Calculated properties

BaMg2Sb2 in P-3m1 by r2SCAN meta-GGA => atomic volume 32.6 Å³ per atom; vs measured: volume = 31.92 Å³/atom (diffraction)
LaAgTe2 in R-3m by r²SCAN+rVV10 => atomic volume 42.0 Å³ per atom
tetragonal Ba2YCu3O6 by r2SCAN meta-GGA => atomic volume 14.7 Å³ per atom; vs measured: volume = 14.75 Å³/atom (diffraction)
Hg2Zn2Se3S in Pc by r²SCAN+rVV10 => atomic volume 24.6 Å³ per atom
Sc15HfO24 in R-3 by r2SCAN meta-GGA => atomic volume 12.0 Å³ per atom
U3As5S in Pmmn by r2SCAN meta-GGA => atomic volume 21.7 Å³ per atom
W3B2C2 in P6_3/mmc by r2SCAN meta-GGA => atomic volume 10.1 Å³ per atom
Pd15S2 in R-3 by r2SCAN meta-GGA => atomic volume 15.1 Å³ per atom